crystal	symmetry	system	functional	remark	magnetic moment [μB per atom]	lab value
Heusler SnMnNi2(110) surface	-	8.6 Å slab	WC	-	1.11	-
CuCo(11-20) surface	P-6m2, #187	7.4 Å slab	RPBE	-	0.82	-
Pd4CoFe	Cm, #8	-	DFT-PBEsol	-	1.05	-
K2MgMnF6	C2/m	(110) surface, 6.2 Å film	DFT (LDA)	-	0.50	-
Ru2CoSn	Fm-3m	-	WC	-	0.66	-
ReW	-	(010)-oriented film, ~9 Å thick ({110} of the parent cubic lattice), outermost Re replaced by Mn	DFT-PBE	-	0.69	-
TiCrN2	P4/mmm	(110) surface, 6.3 Å film	DFT-PBE	-	0.72	-
VNbTa2Se16	I422, #97	-	DFT-r2SCAN	-	0.06	-
CoRh(11-20) surface	R-3m, #166	9.1 Å slab	DFT-r2SCAN	-	1.45	-
PdNi	P-6m2	(11-20) surface, 5.3 Å film	DFT-r2SCAN	-	0.60	-
Pd4NiCo2Fe	Pm, #6	-	DFT-PBEsol	-	1.06	-
GaMo4Se8(001) surface	F-43m, #216	10.1 Å slab	DFT-PBEsol	-	0.05	-
Mg2CeLa	Fm-3m	(110) surface, 5.4 Å film	WC	doubtful	0.26	-
Mn2CuSn	Ama2	(100) surface, 8.6 Å film	rev-vdW-DF2	-	1.36	-
NiPdCo(11-20) surface	P3m1, #156	3.9 Å slab	vdW-DF2	-	1.00	-
Mn2BaP2(101) surface	I4/mmm, #139	7.2 Å slab	DFT-PBEsol	-	0.84	-
L10 NiFe	P4/mmm	-	DFT-PBEsol	-	1.57	Fe0.5Ni0.5 (alloy, Fm-3m): saturation moment per atom 1.69 μB (experimental value quoted from Swartzendruber et al.)
beta-Cu2P2O7	C2/m	(110) surface, 15.6 Å film	DFT-r2SCAN	-	0.18	-
BiSbScFeO6	R3, #146	-	DFT-HSE06	-	0.50	-
bcc Fe	Im-3m	(110) surface, 4.0 Å film	BLYP	-	2.73	-
Co	Fm-3m	(001) surface, 14.1 Å film	WC	-	1.69	-
Co2La2O3Se2(100) surface	I4/mmm, #139	6.0 Å slab	DFT (LDA)	not the ground state	0.31	-
Ni2PdCo(010) surface	C2/m, #12	6.5 Å slab	DFT-PBE	-	0.94	-
MnSb	P63/mmc	(10-10) surface, 10.3 Å film	vdW-DF2	-	1.59	-
Fe3CoB2	Fmm2	-	DFT-r2SCAN	-	1.31	-
AlGaMnSe4	R3m, #160	atomically thin sheet, 1-layer slab	PBE+D3(BJ)	-	0.61	-
B2 NiMn	Pm-3m	-	DFT-PBEsol	-	2.14	-
tetragonal FeTe	P4/nmm	sheet, 2 layers	PBE+D3(BJ)	-	1.02	-
orthorhombic PVO4	Cmcm, #63	-	LDA+U	not the ground state	0.33	-
CoCuAl2	P4/mmm	(110) surface, 10.2 Å film	DFT (LDA)	-	0.00	-
Mg2CdZn2CuO6	Cm	-	PBE+D3	-	0.08	-
B2 AlFe	-	-	PBE+rVV10L	-	0.35	-